| compound | symmetry | case | theory | remark | result | experiment |
|---|---|---|---|---|---|---|
| Heusler InAg2Li | - | magnesium-for-silver substitution, on 1 of 16 sublattice sites | vdW-DF-C09 | doubtful: it includes the strain energy of another functional's geometry | substitution energy 0.05 eV | - |
| delta-GaSe | - | two-dimensional structure, 1 monolayer | PBE+D3(BJ) | - | mean nearest-neighbour distance 2.469 Å; vertical height h between the lowest and highest atoms 4.835 Å; unit cell dimension a 3.776 Å | - |
| calcium manganese sulfide (CaMn5S6) | C2/m, #12 | (1 0 0) surface, 5.5 Å slab | PBE | not the ground state | E_surf 0.68 J/m2 | - |
| LuScB2O6 | R-3 | Ti substituting for Lu, 1 in 4 | mBJ | - | calculated widest band gap in the vicinity of the Fermi level 3.082 eV; calculated E_gap (HOMO-LUMO) 0.000 eV | - |
| (1 1 0) ordered Ba0.5Sr0.5O surface | P4/mmm, #123 | 10.7 Å slab | PBEsol | - | CBM depth below vacuum 1.04 eV | - |
| sanmartinite (WZnO4) | - | chlorine-for-oxygen substitution (2-fold site), on 1 of 16 sublattice sites | r2SCAN | - | total spin moment ms of the cell 1 μB | - |
| calcium magnesium antimonide (CaMg2Sb2) | P-3m1, #164 | (10-11) surface, 7.1 Å slab | PBEsol | - | CBM depth below vacuum 3.82 eV | - |
| ordered In0.5Ga0.5Se | P3m1, #156 | two-dimensional structure, 3-layer stack | r2SCAN+D3(BJ) | doubtful | CBM depth below vacuum 4.81 eV | - |
| ordered Ba0.5Ca0.5Pd2As2 | I4/mmm, #139 | - | MACE-MPA-0 (machine-learned potential) | - | volume per atom 20.7 A^3/atom | - |
| tantalum vanadium carbide (TaVC) | P3m1, #156 | (11-20) surface, 7.5 Å slab | PBEsol | - | E_surf 3.65 J/m2 | - |
| (11-20) intermetallic CoPtNi surface | P3m1, #156 | 4.0 Å slab | PBE | - | magnetic moment 1.06 μ_B/atom | - |
| L10 FePt | P4/mmm | under +1.6% of biaxial strain in the (001) plane | revPBE | - | D(E) averaged from about 0.4 eV below to about 0.4 eV above EF 0.760 states/eV per atom; DOS spin polarization near EF -49.47 %; largest atomic spin magnetic moment 2.983 μB | FePt (P4/mmm): ordered moment 2.8 μB (for Fe, by neutron diffraction, on a bulk sample) |